DFT results

RbYS2 in R-3m was studied in PET-OMAD-S (machine-learned potential), where its average lattice thermal conductivity at 300 K equals 4.130 W m-1 K-1, its lattice thermal conductivity κ_⊥ (normal to c) at 300 K equals 4.714 W m-1 K-1, its lattice thermal conductivity in the c direction at 300 K equals 2.963 W m-1 K-1 and its Tr(κ_L)/3 at 300 K with zero isotopic mass variance equals 4.167 W m-1 K-1.
Within PET-OMAD-S+D3(BJ) (machine-learned potential), hexagonal dilithium peroxide (-0.5% [11-20] uniaxial strain) is found to have an average lattice thermal conductivity at 300 K of 8.661 W m-1 K-1, a lattice thermal conductivity κ_⊥ (normal to c) at 300 K of 9.267 W m-1 K-1, a lattice thermal conductivity in the c direction at 300 K of 7.450 W m-1 K-1 and a Tr(κ_L)/3 at 300 K with zero isotopic mass variance of 8.762 W m-1 K-1.
Within PET-MAD-S 1.6+D3(BJ) (machine-learned potential), 3R-molybdenum(IV) selenide (-2.4% [0001] uniaxial strain) is found to have an average lattice thermal conductivity at 300 K of 40.89 W m-1 K-1, a lattice thermal conductivity κ_⊥ (normal to c) at 300 K of 59.62 W m-1 K-1, a lattice thermal conductivity in the c direction at 300 K of 3.428 W m-1 K-1 and a Tr(κ_L)/3 at 300 K with zero isotopic mass variance of 45.53 W m-1 K-1. As measured, unstrained MoSe2 (P63/mmc) has a thermal conductivity of 30 W/(m K) (in the basal plane, 295 K, frequency-domain magneto-optical Kerr effect) and a thermal conductivity of 2.5 W/(m K) (along c, 295 K, time-domain thermoreflectance).
Mg2ZnO3 in Immm (at 4 GPa) was studied in PET-OMat-S (machine-learned potential), where its average lattice thermal conductivity at 300 K equals 16.34 W m-1 K-1 and its Tr(κ_L)/3 at 300 K with zero isotopic mass variance equals 16.74 W m-1 K-1.
h-boron nitride (+1% [11-20] uniaxial strain) was studied in rev-vdW-DF2 (remark: doubtful: two programs disagree under rev-vdW-DF2), where its average lattice thermal conductivity at 300 K equals 271.3 W m-1 K-1, its lattice thermal conductivity in the c direction at 300 K equals 7.025 W m-1 K-1 and its Tr(κ_L)/3 at 300 K with zero isotopic mass variance equals 321.9 W m-1 K-1. Experiment gives unstrained BN (P63/mmc) a thermal conductivity of 3.3 W/(m K) (along c, 295 K, thermoreflectance). Experiment gives unstrained BN (hexagonal, P63/mmc) a thermal conductivity of 0.2 W/(cm K) (ceramic, 293 K, hot-pressed).
β-tellurium(VI) oxide was studied in PET-OMAD-S (machine-learned potential), where its average lattice thermal conductivity at 300 K equals 43.61 W m-1 K-1, its lattice thermal conductivity κ_⊥ (normal to c) at 300 K equals 37.66 W m-1 K-1, its lattice thermal conductivity in the c direction at 300 K equals 55.50 W m-1 K-1 and its Tr(κ_L)/3 at 300 K with zero isotopic mass variance equals 45.39 W m-1 K-1.
Within r²SCAN, ordered Mg0.5Zn0.5O in P3m1 ((2,2) superlattice) is found to have an average lattice thermal conductivity at 300 K of 34.15 W m-1 K-1, a lattice thermal conductivity κ_⊥ (normal to c) at 300 K of 40.94 W m-1 K-1, a lattice thermal conductivity in the c direction at 300 K of 20.57 W m-1 K-1 and a Tr(κ_L)/3 at 300 K with zero isotopic mass variance of 36.73 W m-1 K-1.
ZrSnO4 in P21/c was studied in PET-OMat-S (machine-learned potential), where its average lattice thermal conductivity at 300 K equals 13.60 W m-1 K-1 and its Tr(κ_L)/3 at 300 K with zero isotopic mass variance equals 13.84 W m-1 K-1.